Within N12-SX, RbGeH2 (C2) is found to have a calculated minimum direct band gap of 2.812 eV and a directional harmonic mean hole mass ⟨1/mh*⟩⁻¹ of 1.898 m_0.
In2Te (Cmcm) (+2% biaxial strain in the (100) plane, other dimensions held) was studied in HISS+SOC, where its D(E) averaged from about 0.2 eV below to about 0.2 eV above EF equals 0.272 states/eV per atom, its strain-induced change in total energy equals 4.130 meV per atom and its half-trace of the in-plane stress tensor (compression negative) equals 1.049 GPa.
Within DFT (LDA), CaAg2S2 (P-3m1) is found to have a V/N of 19.1 Å3/atom.
Mg2Cd3S5 (Imm2) (+2% biaxial strain in the (100) plane, other dimensions held) was studied in DFT-r2SCAN (remark: without LO-TO splitting), where its highest-frequency Γ mode without LO–TO splitting equals 333 cm⁻¹.
Within HISS, Mn3SnAs (P-4m2) is found to have a magnetization M of 0.00 μB per atom.
chalcopyrite MgGeP2 (under 1.5 GPa) was studied in LDA+SOC, where its lowest optical-branch frequency at the BZ center (negative for an imaginary mode) equals 95.16 cm⁻¹.
Ga2TeSe (P-6m2) was studied in rVV10, where its lowest optical-branch frequency at the BZ center (negative for an imaginary mode) equals 19.79 cm⁻¹.
Within vdW-DF-C09, AuSbSe2 (R-3m) is found to have a V/N of 30.4 Å3/atom.
Within SevenNet-l3i5+D3(BJ) (machine-learned potential), NbRhSn (F-43m) is found to have a ΔHf of -0.48 eV atom⁻¹.
Nb5Pb (P2/m) was studied in DFT-r2SCAN, where its a equals 4.678 angstrom, its unit-cell parameter b equals 3.497 angstrom, its c equals 7.306 angstrom, its mass per unit volume equals 9.854 g/cm^3, its mean distance to the closest neighbouring atom equals 2.846 angstrom and its mean bond length at the Pb site for 14-fold coordination equals 3.121 angstrom.
InAuO2 (P63/mmc) was studied in SevenNet-0 (machine-learned potential) (remark: without LO-TO splitting), where its highest-frequency Γ mode without LO–TO splitting equals 585 cm⁻¹.
FrKF2 (R-3m) (-3.6% biaxial strain in the (0001) plane, other dimensions held) was studied in DFT-HSE06, where its calculated minimum direct band gap equals 7.326 eV.
Ag2Sb (C2/c) was studied in DFT-PBEsol, where its longitudinal wave velocity of the polycrystalline aggregate equals 3.330 km/s, its aggregate shear-wave velocity VS equals 1.075 km/s and its Debye temperature from elastic constants equals 135.0 K.
SrNiGeZn2 (Cmcm) was studied in DFT-HSE06, where its lowest optical-branch frequency at the BZ center (negative for an imaginary mode) equals 43.03 cm⁻¹.
Within DFT-PBEsol, NiSiGe (Pmn21) (on the lattice of PtSiGe) is found to have a lowest optical-branch frequency at the BZ center (negative for an imaginary mode) of 63.92 cm⁻¹.
CsRbV2N4 (F-43m) was studied in SCAN, where its V/N equals 17.8 Å3/atom.
Within DFT-PBEsol, LiAlTe2O8 (C2/m) (remark: doubtful) is found to have a directional harmonic mean hole mass ⟨1/mh*⟩⁻¹ of 1.780 m_0.
Within DFT (LDA), FeIr4Ge3 (P4/mmm) is found to have a D(E) averaged from about 0.2 eV below to about 0.2 eV above EF of 0.962 states/eV per atom, a degree of spin polarisation around EF of -37.01 % and a max. atomic spin moment ms of 2.753 μ_B.
Within DFT-HSE06, C49-TiSi2 (+1% equibiaxial strain in (100)) is found to have a V/N of 14.2 Å3/atom. As measured, unstrained TiSi2 (Fddd) has a volume of 14.14 Å³/atom (diffraction).
Within HSEsol, AlB2-type YB2 is found to have a D(E) averaged from about 0.4 eV below to about 0.4 eV above EF of 0.246 states/eV per atom.
PdIn2 (I4/mcm) was studied in SevenNet-0 (machine-learned potential), where its G_VRH equals 14.30 GPa, its aggregate Young's modulus Y (VRH) equals 40.41 GPa, its elastic modulus C11 equals 103.7 GPa, its elastic modulus C12 equals 71.74 GPa, its elastic modulus C13 equals 68.62 GPa and its elastic modulus C33 equals 83.20 GPa.
Within DFT-PBEsol, LuIrCoIn (F-43m) is found to have an elastic modulus C44 of 88.42 GPa, a νH of 0.313, a longitudinal wave velocity of the polycrystalline aggregate of 4.277 km/s, an aggregate shear-wave velocity VS of 2.231 km/s and a Debye temperature from elastic constants of 292.4 K.
Within DFT-r2SCAN, YAgS2 (P2/m) (remark: doubtful) is found to have a me* of 0.82 m_0.
Within DFT-HSE06, BaCoNiP2 (I-4m2) is found to have an elastic modulus C13 of 56.21 GPa, an elastic modulus C33 of 113.0 GPa, an elastic modulus C44 of 51.90 GPa, a max. atomic spin moment ms of 1.528 μ_B, a νH of 0.233 and a longitudinal wave velocity of the polycrystalline aggregate of 5.053 km/s.